Simulation summary

DFT-PBE run on Os (P63/mmc), at 1.5 GPa finished: density of states N(E) averaged over approximately EF ± 0.2 eV = 0.585 states/eV per atom, average Fermi velocity = 8.050 10⁵ m/s
GFN1-xTB (tight binding) run on wurtzite InN (P6_3mc) finished: cell volume per atom = 17.4 Å³/atom [measured: volume = 15.39 Å³/atom (diffraction)]
PET-OMAD-S (machine-learned potential) run on La4O4SeS (C2/m) finished: polycrystalline transverse sound velocity = 2.522 km s⁻¹, Debye temperature from elastic constants = 310.2 K
DFT-PBEsol run on RuRhAgAl (F-43m) (remark: without LO-TO splitting) finished: highest optical phonon frequency at Γ = 272 cm⁻¹
DFT-PBEsol run on wurtzite MgTe (remark: without LO-TO splitting) finished: highest optical phonon frequency at Γ = 261 cm⁻¹
DFT-PBE run on rocksalt YS (Fm-3m) finished: density of states N(E) averaged over approximately EF ± 0.2 eV = 0.460 states/eV per atom, average Fermi velocity = 8.634 10⁵ m/s, Voigt–Reuss–Hill shear modulus = 44.68 GPa, Hill-averaged Young's modulus = 115.8 GPa, single-crystal elastic constant C11 = 231.9 GPa, single-crystal elastic constant C12 = 26.29 GPa [measured: shear modulus = 48.88 GPa (single crystal, isotropic average of ultrasonic single-crystal elastic constants), Young's modulus = 125.5 GPa (single crystal, isotropic average of ultrasonic single-crystal elastic constants), C11 = 250 GPa, C12 = 20 GPa]
DFT-PBEsol run on Li3Sb (Fm-3m), -1.6% uniaxial strain along [110] finished: calculated minimum direct energy gap = 2.452 eV [measured: Li3Sb (Fm-3m): smallest direct gap = 3.1 eV (film, optical)]
DFT-PBEsol run on K2S (Fm-3m) finished: cell length a = 7.311 Å, density ρ = 1.874 g/cm3, average nearest-neighbor distance = 3.166 Å, minimum first-shell distance around K = 3.166 Å, longest K–neighbour distance in the first coordination sphere = 3.166 Å [measured: a = 7.39 Å (fluorite, X-ray diffraction), density = 1.74 g/cm³ (cubic, 298 K)]
MACE-MPA-0 (machine-learned potential) run on MoCoCu2 (P4mm) (remark: without LO-TO splitting) finished: highest optical phonon frequency at Γ = 210 cm⁻¹
PET-OMat-S (machine-learned potential) run on AlPSe4 (I-4) (remark: without LO-TO splitting) finished: highest optical phonon frequency at Γ = 410 cm⁻¹
DFT-r2SCAN run on AlB2-type MgB2 (P6/mmm), -2.4% (11-20) biaxial strain (remark: without LO-TO splitting) finished: highest optical phonon frequency at Γ = 732 cm⁻¹
DFT-PBEsol run on CrB-type NbB, under uniaxial strain of +1% in the [010] direction, other dimensions fixed finished: density of states N(E) averaged over approximately EF ± 0.2 eV = 0.244 states/eV per atom, average Fermi velocity = 5.887 10⁵ m/s, free-carrier plasma energy averaged over all directions = 4.848 eV, orientationally averaged ρλ figure of merit = 13.90 10⁻¹⁶ Ω m², strain energy Es = 1.892 meV atom⁻¹, tension-positive uniaxial stress = 5.298 GPa
DFT-PBEsol run on half-Heusler TiPtGe (F-43m) finished: ΔEf = -0.90 eV/atom
DFT-PBEsol run on rocksalt BaS finished: ν_VRH = 0.265, isotropic aggregate VP = 4.282 km s⁻¹, polycrystalline transverse sound velocity = 2.422 km s⁻¹, Debye temperature from elastic constants = 253.3 K
PBEsol+D3 run on AlBNAs (R3m) finished: cell volume per atom = 12.3 Å³/atom
PBE+D3(BJ) run on ZnSiN2 (P3m1) finished: wavenumber of the lowest-lying optical phonon at the Brillouin zone centre (negative if imaginary) = 158.2 cm⁻¹